Calculated properties

B3LYP gives manganous bromide (MnBr2) [P4/nbm, #125] a theoretical band gap of 3.76 eV. Experiment gives MnBr2 (P-3m1) a band gap of 5.1 eV (film, 2 layers, 1.7 K, scanning tunnelling spectroscopy).

PET-MAD-S 1.6+D3(BJ) (machine-learned potential) gives C6H18SSi2 [C2/c, #15] (under 8 GPa) a mean atomic volume of 7.0 Å³ per atom. When C6H18SSi2 (C2/c) at ambient pressure is measured, the volume is 10.43 Å³/atom (100 K, diffraction).

SevenNet-l3i5 (machine-learned potential) predicts that ordered Si0.5Sn0.5 [I-4, #82] (ε_biax = +1.6% in the (001) plane) has a strain-induced change in total energy of 3.349 meV atom⁻¹ and a mean in-plane normal stress in the tension-positive convention of 1.210 GPa.

GGA-PBEsol gives La4NiPdN4 [Cmmm] (+3.6% biaxial strain in the (001) plane, other dimensions held) a theoretical band gap of 0.00 eV.

HSE gives Co4Si [I4/m] (spins alternating (001) planes) an electronic DOS in a window of about ±0.4 eV centered on the Fermi energy of 0.302 states/eV per atom and a largest local magnetic moment (spin contribution) of 1.651 Bohr magnetons.

LDA predicts that PbMg5SSe5 [R3, #146] has a bulk modulus B of 45 GPa.

rMGGAC predicts that the Fe-Ga compound Fe2Ga [P-3m1, #164] has a theoretical band gap of 0.00 eV.

GLLB-SC gives divanadium pentoxide (V2O5) [Pbam, #55] an electron band mass of 1.25 m0.